Simulation summary

When AgBaP7 (P-1) is calculated with r²SCAN, the cell volume per atom is 27.7 A^3/atom.
We ran r²SCAN on orthorhombic perovskite RhEuO3 and found that its cell volume per atom is 11.9 A^3/atom. Experiment gives it a volume of 11.71 Å³/atom (294 K, diffraction).
When Os2CoMo (Cmcm) is calculated with r²SCAN, the cell volume per atom is 13.4 A^3/atom.
When Ga2ZnMn4Ti (I41/amd) is calculated with r²SCAN, the cell volume per atom is 14.2 A^3/atom.
We ran r²SCAN+rVV10 on WLaN3 (Pna21) and found that its cell volume per atom is 12.8 A^3/atom.
When ScAsO4·H2O (C2/c) is calculated with r²SCAN+rVV10, the cell volume per atom is 11.1 A^3/atom.
We ran r²SCAN+rVV10 on SnBrCl (Pnma) and found that its cell volume per atom is 28.4 A^3/atom.
When LiCuC2N2 (R-3m) is calculated with r²SCAN, the cell volume per atom is 13.4 A^3/atom.
When MoO2Br2 (Cc) is calculated with r²SCAN+rVV10, the cell volume per atom is 22.4 A^3/atom.
We ran r²SCAN+U on Fe5Na3O9 (P-1) and found that its cell volume per atom is 10.9 A^3/atom. In the lab, Fe5Na3O9 (C2/c) shows a volume of 12.59 Å³/atom (diffraction).
We ran r²SCAN+rVV10 on (N4H4)(Cl2)2 (P-1) and found that its cell volume per atom is 14.5 A^3/atom.
When SnBiRb4I3 (R3m) is calculated with r²SCAN+rVV10, the cell volume per atom is 44.7 A^3/atom.
When ReRuO4 (P21) is calculated with r²SCAN, the cell volume per atom is 10.7 A^3/atom.
We ran r²SCAN on SnIrEu2 (R3m) and found that its cell volume per atom is 25.6 A^3/atom.
We ran r²SCAN on Co3Y2Si5 (C2/c) and found that its cell volume per atom is 14.6 A^3/atom.
We ran r²SCAN+rVV10 on VAgRb2Se4 (Fddd) and found that its cell volume per atom is 30.1 A^3/atom. Experimentally, it has a volume of 30.71 Å³/atom (diffraction).
When Cr3TlO8 (C2/m) is calculated with r²SCAN, the cell volume per atom is 15.6 A^3/atom.
When RuAgF8 (Fd-3m) is calculated with PBE, the cell volume per atom is 14.4 A^3/atom.
When SrLi2GeS4 (I-42m) is calculated with PBE, the cell volume per atom is 21.4 A^3/atom. Experimentally, SrLi2GeS4 (I-42m) has a volume of 20.73 Å³/atom (293 K, diffraction).
We ran r²SCAN+D4 on BiOSe (C2/m) and found that its cell volume per atom is 20.3 A^3/atom.
We ran r²SCAN on Mn5B16 (P2/m) and found that its cell volume per atom is 7.4 A^3/atom.
We ran r²SCAN+U on Fe2O2Cl (C2/m) and found that its cell volume per atom is 14.4 A^3/atom.
We ran PBE on Li2ReN3 (Imm2) and found that its cell volume per atom is 12.4 A^3/atom.
We ran r²SCAN on CaCu5-type Cu5Sr (P6/mmm) and found that its cell volume per atom is 15.7 A^3/atom. Experiment gives Cu5Sr (P6/mmm) a volume of 16.21 Å³/atom (diffraction).
We ran HSEsol on Sr3Bi2Si3O12 (P-3) and found that its cell volume per atom is 14.7 A^3/atom.
We ran PBE on L12 Pt3Pb (Pm-3m) and found that its cell volume per atom is 17.6 A^3/atom. Experiment gives Pt3Pb (Pm-3m) a volume of 16.71 Å³/atom (diffraction).
We ran r²SCAN on ReCoLa2O6 (Fm-3m) and found that its cell volume per atom is 12.4 A^3/atom.
When AgNaBrCl (P-6m2) is calculated with HSEsol, the cell volume per atom is 27.2 A^3/atom.
When Mn2NiP3O9F3 (Cmc21) is calculated with r²SCAN+rVV10, the cell volume per atom is 11.7 A^3/atom.
When Ba4Rb2S5 (P2/m) is calculated with r²SCAN+rVV10, the cell volume per atom is 36.7 A^3/atom.
We ran r²SCAN+rVV10 on V3F7 (C2/c) and found that its cell volume per atom is 11.9 A^3/atom.
When Pd3AgS4 (Pm-3n) is calculated with r²SCAN, the cell volume per atom is 17.9 A^3/atom.